Computed values

Compound  Symmetry  Case  experiment  Functional  Remark  Highest zone-center phonon frequency [cm-1]
InGa3As2Sb2  P3m1  +1.6% biaxial strain in the (0001) plane  -  GGA-PBE  without LO-TO splitting  231
rock-salt tin monophosphide  Fm-3m, cubic  uniaxially strained by +4.5% along [001]  -  GGA-PBEsol  without LO-TO splitting  167
Hf4ZnCdO10  Amm2, orthorhombic  -  -  MACE-MPA-0 (machine-learned potential)  without LO-TO splitting  654
Cd3PAs  Cmme, orthorhombic  -  -  PET-MAD-S 1.6 (machine-learned potential)  without LO-TO splitting  260
ordered Hf0.5Ti0.5O2  Cm, monoclinic  -  -  r²SCAN  without LO-TO splitting  882
Pb2ZrTiO6 (PZT 50/50)  Pmm2, orthorhombic  -  -  GGA-PBE  without LO-TO splitting  718
Ni4CoFe3Mn2  P4mm, tetragonal  -  -  MACE-MPA-0 (machine-learned potential)  without LO-TO splitting  253
cristobalite-type germanium dioxide  P41212, tetragonal  uniaxially strained by +1% along [110]  unstrained GeO2 (rutile, P42/mnm): highest zone-centre phonon 870 cm⁻¹ (single crystal, nonpolarized backscattering Raman)  GGA-PBEsol  without LO-TO splitting  908
AlCu  Pm-3m, cubic  -  -  PET-MAD-S 1.6 (machine-learned potential)  without LO-TO splitting  258
BAlAsSb  R3m, rhombohedral  -  -  GGA-PBE  without LO-TO splitting  586
ordered Hg0.5Zn0.5Te  R3m, rhombohedral  -  -  PET-OMat-S (machine-learned potential)  without LO-TO splitting  160
HfMnW  Imma  -  -  SevenNet-0 (machine-learned potential)  without LO-TO splitting  249
SnCs2ClI5  I4mm, tetragonal  at 1 gigapascals  -  PET-OMat-S (machine-learned potential)  without LO-TO splitting  246
Zr2HfMg  Pmm2, orthorhombic  -  -  PET-MAD-S 1.6 (machine-learned potential)  without LO-TO splitting  251
AlGaInN3  Cmc21, orthorhombic  -  -  MACE-MPA-0 (machine-learned potential)  without LO-TO splitting  716
cubic double perovskite BYNO  -  -1.5% (110) biaxial strain  unstrained Ba2YNbO6 (Fm-3m): highest zone-centre phonon 806 cm⁻¹ (powder, Raman)  GGA-PBE  without LO-TO splitting  798
GaInO3  R3c, rhombohedral  -  -  r²SCAN  without LO-TO splitting  657
K2PtSeS  Pmmm  -1.6% biaxial strain in the (001) plane  -  LDA  without LO-TO splitting  354
NaKGeF6  F-43m, cubic  -1% (001) biaxial strain  -  GGA-PBE  without LO-TO splitting  608
Ga3PAs2  Imm2, orthorhombic  uniaxially strained by -0.75% along [001]  -  GGA-PBE  without LO-TO splitting  341
ordered In0.75Al0.25P  P-4m2, tetragonal  -  -  GGA-PBEsol  without LO-TO splitting  406
L10 CuNi  -  -0.8% (001) biaxial strain  -  r²SCAN  without LO-TO splitting  288
B1 indium nitride  -  +0.75% (001) biaxial strain  InN (F-43m): highest zone-centre phonon 457 cm⁻¹ (film, Raman scattering)  RPBE  without LO-TO splitting  263
HfSiO4  F-43m  -  HfSiO4 (I41/amd): highest zone-centre phonon 1018 cm⁻¹ (Raman spectroscopy)  GGA-PBE  without LO-TO splitting  1044